DFT results

r2SCAN gives Al4PAs3 in Cm (on the lattice of Ga4PAs3) (remark: without LO-TO splitting) a highest zone-center phonon frequency of 415 cm-1.
When InS (Pnnm) is measured, the highest zone-centre phonon is 317.6 cm⁻¹ (single crystal, 300 K, Raman scattering). PBEsol gives orthorhombic InS in Pnnm (remark: without LO-TO splitting) a highest zone-center phonon frequency of 318 cm-1.
Experimentally, CoSbTi (F-43m) has a highest zone-centre phonon of 264 cm⁻¹ (half-Heusler, 300 K, Raman spectroscopy). PBE predicts that half-Heusler CoSbTi (remark: without LO-TO splitting) has a highest zone-center phonon frequency of 251 cm-1.
PBEsol gives ScVMo2 in P2/m (+1.5% biaxial strain in the (010) plane) (remark: without LO-TO splitting) a highest zone-center phonon frequency of 292 cm-1.
PET-MAD-S 1.6 (machine-learned potential) gives ordered BaHf<sub>0.5</sub>Zr<sub>0.5</sub>Se<sub>3</sub> in P-3m1, no. 164 (remark: without LO-TO splitting) a highest zone-center phonon frequency of 264 cm-1.
r2SCAN gives ordered Sc<sub>0.5</sub>Al<sub>0.5</sub>YN<sub>2</sub> in Cmmm, no. 65 (remark: without LO-TO splitting) a highest zone-center phonon frequency of 680 cm-1.
PET-OMat-S (machine-learned potential) gives schafarzikite-type CoO<sub>4</sub>Sb<sub>2</sub> (remark: without LO-TO splitting) a highest zone-center phonon frequency of 698 cm-1.
SevenNet-l3i5 (machine-learned potential) predicts that fluorite-type CoSi<sub>2</sub> in Fm-3m, no. 225 ((111)-plane biaxial strain: -0.5%) (remark: without LO-TO splitting) has a highest zone-center phonon frequency of 304 cm-1.
Stillinger-Weber (force field) gives ordered Cd<sub>0.8</sub>Hg<sub>0.2</sub>S in Imm2, no. 44 ((001)-plane biaxial strain: +1%) (remark: without LO-TO splitting) a highest zone-center phonon frequency of 377 cm-1.
PBEsol predicts that ScYN<sub>2</sub> (scandium yttrium nitride) in P4/mmm, no. 123 (remark: without LO-TO splitting) has a highest zone-center phonon frequency of 527 cm-1.
PET-OMat-S (machine-learned potential) predicts that Ag<sub>2</sub>LiScCl<sub>6</sub> (silver lithium scandium chloride) in Fm-3m, no. 225 (remark: without LO-TO splitting) has a highest zone-center phonon frequency of 320 cm-1.
Experiment gives Ge (P63/mmc) a highest zone-centre phonon of 299 cm⁻¹ (4-layer polytype, powder, Raman). PBE predicts that lonsdaleite Ge (remark: without LO-TO splitting) has a highest zone-center phonon frequency of 279 cm-1.